{"formula": "TaNbRu2Co2", "sg": "Imm2", "case": "-1% uniaxial strain along [010]", "xc": "r2SCAN", "density of states within about 0.2 eV of the Fermi energy [states/eV per atom]": 1.299, "energy difference ΔE with respect to the unstrained lattice [meV per atom]": 1.239, "uniaxial normal stress (compression negative) [GPa]": -2.776}
{"formula": "Mn2FeCoNi12", "sg": "Pmmm, orthorhombic", "xc": "PBEsol", "net magnetic moment μ [Bohr magnetons per atom]": 1.16}
{"formula": "B1 sodium bromide", "xc": "PBE", "static ε_r": 7.0, "lab value": "static permittivity = 5.99 (bulk)"}
{"formula": "Cu3TaSe3S", "sg": "R3m, rhombohedral", "case": "(11-20) plane strained biaxially by +1%", "xc": "PBEsol", "energy difference ΔE with respect to the unstrained lattice [meV per atom]": 0.915, "average in-plane stress (σ_xx + σ_yy)/2 (tensile > 0) [GPa]": 0.779}
{"formula": "YGaO3", "sg": "P63cm, hexagonal", "case": "cell parameters taken from ScGaO3", "xc": "PBEsol", "calculated energy gap [eV]": 3.69}
{"formula": "AuCuSn2", "sg": "P-3m1", "case": "-3.6% uniaxial strain along [0001]", "xc": "PBEsol", "density of states within about 0.2 eV of the Fermi energy [states/eV per atom]": 0.315, "⟨v_F⟩ [10⁵ m/s]": 11.48, "uniaxial normal stress (compression negative) [GPa]": -6.356}
{"formula": "MnMoN2", "sg": "P-6m2, hexagonal", "case": "(11-20) plane strained biaxially by -1%", "xc": "SevenNet-l3i5 (machine-learned potential)", "energy difference ΔE with respect to the unstrained lattice [meV per atom]": 3.201, "average in-plane stress (σ_xx + σ_yy)/2 (tensile > 0) [GPa]": -5.411}
{"formula": "W2TeO9", "sg": "Cmmm, orthorhombic", "case": "sheared by +4.5% between the [001] and [010] axes", "xc": "PBE", "energy difference ΔE with respect to the unstrained lattice [meV per atom]": 5.819, "τ_shear [GPa]": 2.726}
{"formula": "KScSTe", "sg": "R3m, rhombohedral", "case": "uniaxial [11-20] strain of -1.5%", "xc": "PBE", "calculated minimum direct energy gap [eV]": 1.194}
{"formula": "Mg3ZnO4", "sg": "P4/mmm", "xc": "PBE", "lowest zone-center optical phonon frequency (negative if imaginary) [cm^-1]": 145.7, "average ε_∞": 3.676}
{"formula": "c-boron nitride", "case": "under biaxial strain of +2% in the (001) plane, other dimensions fixed", "xc": "PBE", "lowest zone-center optical phonon frequency (negative if imaginary) [cm^-1]": 973.8, "average ε_∞": 4.661, "polarization-averaged long-wavelength refractive index": 2.159, "optical anisotropy Δn (n_e − n_o)": -0.021, "lab value": "unstrained BN (F-43m): electronic permittivity = 4.5; unstrained BN (hexagonal layered (hBN), P63/mmc): size of the birefringence = 0.9 (single crystal, at 250 nm, optically negative, imaging spectroscopic ellipsometry); unstrained BN (zincblende, F-43m): refractive index = 2.117 (visible range)"}
{"formula": "BaCaTi2O6", "sg": "I-42m, tetragonal", "xc": "rigid-ion Morse (force field)", "remark": "doubtful", "V/N [Å3/atom]": 12.2}
{"formula": "Na2BiSbO4", "sg": "C2, monoclinic", "case": "ordered C2 structure with 67% unlike-atom pairs", "xc": "LAK", "remark": "doubtful: it includes the strain energy of another functional's geometry", "ΔE_f [eV per atom]": -1.64}
{"formula": "BaPbHf2O6", "sg": "Amm2", "xc": "HSE06", "calculated minimum direct energy gap [eV]": 5.164}
{"formula": "nickel tantalate (NiTa2O6)", "sg": "P-1, triclinic", "case": "(001) plane strained biaxially by +1%", "xc": "PBEsol", "remark": "doubtful: the result may have an error that comes from the set-up or the analysis", "effective mass of electrons [m_0]": 3.18}
{"formula": "InGaN2", "sg": "P3m1, trigonal", "case": "under biaxial strain of +1.5% in the (10-10) plane, other dimensions fixed", "xc": "PBE", "mean nearest-neighbour (NN) spacing [Å]": 2.035, "shortest Ga–X distance (X in the first shell) [Å]": 1.968, "distance from Ga to its farthest first-shell neighbor [Å]": 2.076}
{"formula": "Mn3AuZn2", "sg": "Cmmm, orthorhombic", "case": "uniaxial [001] strain of +0.8%", "xc": "MACE-MPA-0 (machine-learned potential)", "energy difference ΔE with respect to the unstrained lattice [meV per atom]": 0.156, "uniaxial normal stress (compression negative) [GPa]": 0.433}
{"formula": "Al2AsSb", "sg": "P-4m2, tetragonal", "case": "-3% strain along the [100] axis, no transverse cell relaxation", "xc": "PBEsol", "effective mass of electrons [m_0]": 0.16}
{"formula": "GeBi2Te4", "sg": "R-3m", "xc": "r2SCAN", "remark": "doubtful", "density of states within about 0.2 eV of the Fermi energy [states/eV per atom]": 0.245}
{"formula": "Al2BN3", "sg": "P63mc, hexagonal", "case": "under 4 GPa", "xc": "GLLB-SC", "direction-averaged hole mass m_h (harmonic mean) [m_0]": 0.893}
{"formula": "KCuNbN2", "sg": "P-4m2, tetragonal", "case": "(100) plane strained biaxially by +0.8%", "xc": "PBEsol", "c lattice constant [Å]": 6.274, "ρ_calc [g/cm^3]": 4.388, "mean nearest-neighbour (NN) spacing [Å]": 2.214, "shortest K–X distance (X in the first shell) [Å]": 2.863, "distance from K to its farthest first-shell neighbor [Å]": 3.143, "ε_zz (z normal to the (100) plane) [%]": -0.583}
{"formula": "LiMoN2", "sg": "R3m, rhombohedral", "case": "(10-10) plane strained biaxially by -1%", "xc": "PBE", "ε_zz (z normal to the (10-10) plane) [%]": 0.422}
{"formula": "chalcopyrite ZnGeP2", "sg": "I-42d", "xc": "PBE", "effective mass of electrons [m_0]": 0.37}
{"formula": "gallium nitride (GaN)", "case": "+2.4% strain along the [1-100] axis, no transverse cell relaxation", "xc": "PET-OMAD-S (machine-learned potential)", "energy difference ΔE with respect to the unstrained lattice [meV per atom]": 6.395, "uniaxial normal stress (compression negative) [GPa]": 7.434}
{"formula": "Si2CN4", "sg": "Aea2", "case": "+1.2% biaxial strain in the (001) plane", "xc": "GLLB-SC", "calculated energy gap [eV]": 7.12}
{"formula": "γ-silicon nitride", "case": "under 6 GPa", "xc": "PBEsol", "V/N [Å3/atom]": 8.1, "lab value": "Si3N4 (P63/m) at ambient pressure: volume = 10.42 Å³/atom (diffraction)"}
{"formula": "AlCu", "sg": "P4/mmm, tetragonal", "case": "(110) plane strained biaxially by -2%", "xc": "PET-OMAD-S (machine-learned potential)", "remark": "doubtful: it relaxed to a cell whose proportions differ from the given one's by over 8%; without LO-TO splitting", "highest optical phonon frequency at Γ [cm^-1]": 279}
{"formula": "LaScNb2O8", "sg": "I-4, tetragonal", "case": "uniaxial [001] strain of -1.5%", "xc": "PBEsol", "V/N [Å3/atom]": 12.1}
{"formula": "Zr2Rh4AlBi", "sg": "R-3m, rhombohedral", "xc": "LDA", "remark": "doubtful: it includes the strain energy of another functional's geometry", "ΔE_f [eV per atom]": -0.74}
{"formula": "GeSi3O8", "sg": "C2, monoclinic", "case": "(001) plane strained biaxially by +0.8%", "xc": "MACE-MPA-0 (machine-learned potential)", "energy difference ΔE with respect to the unstrained lattice [meV per atom]": 0.355, "average in-plane stress (σ_xx + σ_yy)/2 (tensile > 0) [GPa]": 0.452}
{"formula": "Mg3Zn2CdS3Se3", "sg": "P31m, trigonal", "xc": "RPBE", "effective mass of electrons [m_0]": 0.17}
{"formula": "alpha-titanium", "xc": "MEAM (force field)", "remark": "without LO-TO splitting", "highest optical phonon frequency at Γ [cm^-1]": 257}